DFT results

compound & space group & case & method & remark & result & measured \\
\hline
ScCo2C & P6222 & uniaxially strained by +2.4% along [1-100] & SevenNet-0 (machine-learned potential) & - & energy relative to the unstrained cell 1.517 meV/atom; uniaxial stress, positive in tension 1.734 GPa & - \\
La6PAs5 & C2/m & sheared by +1.5% between the [001] and [010] axes & HSE06 & - & density of states within about 0.4 eV of the Fermi level 0.058 states/eV per atom & - \\
Ca2Ag & P-62m & - & BLYP & doubtful & density of states within about 0.2 eV of the Fermi level 0.776 states/eV per atom & - \\
Zr3NiGe2Si2 & Pmm2 & under an applied pressure of 20 GPa & r²SCAN & - & longest distance from Ni to its first shell of neighbours 2.434 Å; change in volume -11.82 % & - \\
LaRuCoSi2 & I-4m2 & - & TPSS & - & density of states within about 0.2 eV of the Fermi level 0.531 states/eV per atom & - \\
CaZn2Ga & R-3m & - & HSE06 & - & formation energy -0.2 eV/atom & - \\
TiTe3 & P4/mmm & +2% biaxial strain in the (110) plane & SevenNet-l3i5 (machine-learned potential) & - & energy relative to the unstrained cell 7.573 meV/atom; mean in-plane stress, positive in tension 2.089 GPa & - \\
CePdAs2 & P4/nmm & - & PET-OMat-S (machine-learned potential) & - & elastic constant C44 50.75 GPa; Poisson's ratio (Hill average) 0.280; longitudinal speed of sound in a polycrystal 4.435 km/s; transverse speed of sound in a polycrystal 2.452 km/s; elastic Debye temperature 298.5 K & - \\
HfZr2NiSi4 & Pm & - & PBEsol & - & density of states within about 0.2 eV of the Fermi level 0.508 states/eV per atom & - \\
Cs4RbKP2 & P-62m & - & r²SCAN & - & mean electron effective mass 0.21 m_e & - \\
YAl6BN8 & P3m1 & - & SCAN & - & hole mass (harmonic mean over directions) 1.173 m_e & - \\
TiP2O6F2 & P-3 & - & HSE06+BSE & - & binding energy of the lowest direct exciton 1.462 eV; energy of the lowest bright exciton 3.569 eV; refractive index at 589 nm with excitons 1.908 & - \\
UAsSe & P4/nmm & - & PBEsol & - & bulk modulus 99 GPa & bulk modulus 99 GPa \\
BiNi2GaO6 & R3 & biaxial ε_∥ = -1.2%, (11-20) plane & r²SCAN & - & net magnetic moment 0.2 μB/atom & - \\
Zn2Ge2PAs3 & C2 & - & r²SCAN & - & hole mass (harmonic mean over directions) 0.130 m_e & - \\
Al4N3P & Cm & - & HSE06 & - & onset of strong absorption (10 per μm) 4.654 eV; reflectance at 589 nm 17.41 %; refractive index at 589 nm 2.432; extinction coefficient at 589 nm 0.012; refractive index at 193 nm 2.941; extinction coefficient at 193 nm 1.344 & - \\
corundum-type In2O3 & R-3c & - & HSE06 & doubtful & hole mass (harmonic mean over directions) 1.437 m_e & - \\
TaCoPtAl & F-43m & - & EAM (force field) & - & elastic constant C11 106.6 GPa; elastic constant C12 138.4 GPa; elastic constant C44 47.01 GPa & - \\
K2PdH3Cl & Amm2 & - & PBEsol & - & static dielectric constant 7 & - \\
zircon ScVO4 & - & - & MS2 & - & calculated smallest direct gap 2.885 eV & optical gap 3.49 eV (77 K, lowest band of the luminescence excitation spectrum) \\
Ti3Fe4In & P4/mmm & - & r²SCAN & - & density of states within about 0.2 eV of the Fermi level 0.423 states/eV per atom & - \\
TiMnIrRu & P42/mmc & - & HSE06 & - & density of states within about 0.2 eV of the Fermi level 0.370 states/eV per atom; spin polarisation near the Fermi level 75.92 %; largest spin moment on one atom 4.078 μB & - \\
Cs2MnI6 & Fm-3m & - & r²SCAN & - & volume 42 Å³/atom & - \\
Sc3PO2 & C2/c & - & MACE-MPA-0 (machine-learned potential) & without LO-TO splitting & highest zone-center phonon frequency 420 cm-1 & - \\
Ba3TiO5 & P-43m & - & GW (G₀W₀@HSE06) & - & calculated smallest direct gap 4.019 eV & - \\
Ag2SnS2Te & Cmc21 & uniaxially strained by +0.5% along [100] & MACE-MPA-0 (machine-learned potential) & - & energy relative to the unstrained cell 0.069 meV/atom; uniaxial stress, positive in tension 0.169 GPa & - \\
CS2 & P42/mnm & under an applied pressure of 4 GPa & GW (G₀W₀@r2SCAN) & - & calculated smallest direct gap 4.387 eV & - \\
BaLiPt & P4/nmm & - & PET-MAD-S 1.6 (machine-learned potential) & - & shear modulus (Hill average) 16.20 GPa; Young's modulus (Hill average) 42.45 GPa; elastic constant C11 71.05 GPa; elastic constant C12 26.32 GPa; elastic constant C13 31.29 GPa; elastic constant C33 36.10 GPa & - \\
Hf4Mo & R-3m & - & PBEsol & - & bulk modulus 129 GPa & - \\
TiVS2Se2 & P-3m1 & same cell size and shape as HfVS2Se2 & LDA & doubtful & magnetocrystalline anisotropy (positive for an easy axis) -0.009 meV/atom & - \\
GaAl4P5 & I-4m2 & - & SCAN & - & calculated smallest direct gap 1.984 eV & - \\
Fe2PdB2 & P4/mbm & - & PBEsol & - & density of states within about 0.2 eV of the Fermi level 0.730 states/eV per atom; spin polarisation near the Fermi level -29.40 %; largest spin moment on one atom 1.797 μB; magnetocrystalline anisotropy (positive for an easy axis) -0.116 meV/atom; magnetocrystalline anisotropy per volume (positive for an easy axis) -1.988 MJ/m³; orbital moment of the most magnetic element 0.032 μB & - \\